compound; symmetry; system; measured; theory; remark; result
hexagonal InGaO3; P63/mmc; +3% uniaxial strain along [0001]; unstrained InGaO3 (β-Ga2O3 type, C2/m): band gap 3.3 eV (approximate); PBE0@PBE; -; calculated smallest valence-to-conduction band gap at the same k-point 3.973 eV
ordered In0.5Ga0.5Te; P-6m2; -; -; PBE+D3(BJ); without LO-TO splitting; ω_max(Γ) 271 cm^-1
WPt; P4/mmm; -1.5% uniaxial strain along [110]; -; PET-OMat-S (machine-learned potential); -; lowest optical phonon frequency at Γ (imaginary shown as negative) 95.10 cm^-1
GeSc2SeTe3; Imm2; -1.5% uniaxial strain along [010]; -; LDA; -; "longest Ge–neighbour distance in the first coordination sphere 3.113 Å; average lateral strain 0.179 %"
B31 NiSi; -; -; -; PBE; -; electronic density of states near the Fermi level (within about 0.2 eV) 0.245 states/eV per atom
Al3GdSrO7 melilite; Cmm2; -; -; PBE+U; -; "unit-cell parameter a 11.07 Å; unit-cell parameter b 11.22 Å; cell length c 5.202 Å"
SnGe4Si; Imm2; -1% biaxial strain in the (001) plane; -; PBEsol; doubtful; elastic strain energy 1.836 meV/atom
AlGaIn2S6; R3; -; -; PBE; -; average volume per atom 20.5 Å^3/atom
BiLiO3; R-3c; -; BiLiO3 (Pccn): optical gap 1.8 eV (diffuse reflectance); HSE06@PBE; -; calculated smallest valence-to-conduction band gap at the same k-point 1.702 eV
ordered Sc0.8In0.2N; C2/m; -; -; SevenNet-l3i5 (machine-learned potential); without LO-TO splitting; ω_max(Γ) 607 cm^-1
full-Heusler AlFeCo2; -; +1.5% uniaxial strain along [001], other dimensions held; CoFe0.5Al0.5 (Pm-3m): ordered moment 2.68 μB (film, 10 nm, for Fe, 300 K, XMCD sum rules); PBE+rVV10L; -; "average Fermi velocity 6.366 10⁵ m/s; highest spin moment of any atom 2.760 μ_B"
rhombohedral CsGeCl3; -; on the lattice of CsGeBr3; -; PBEsol; -; "elastic tensor component C33 9.64 GPa; elastic tensor component C44 7.09 GPa; Voigt-Reuss-Hill Poisson ratio ν_VRH 0.121; speed of sound (longitudinal, polycrystalline) 1.908 km s⁻¹; polycrystalline transverse sound velocity 1.253 km s⁻¹; Debye characteristic temperature from elastic data 127.5 K"
Bi3SbS3Te3; -; freestanding sheet, -1% biaxial strain in its plane; -; HSE06@PBE; -; calculated smallest valence-to-conduction band gap at the same k-point 1.607 eV
Ta2LiRbO6; R32; -; -; SCAN; -; calculated band gap Eg 2.74 eV
ZrPbSr2O6; Fm-3m; -; -; SevenNet-0 (machine-learned potential); -; average volume per atom 15.2 Å^3/atom
Li7InO4; C2/m; -; -; SevenNet-l3i5 (machine-learned potential); -; average volume per atom 13.3 Å^3/atom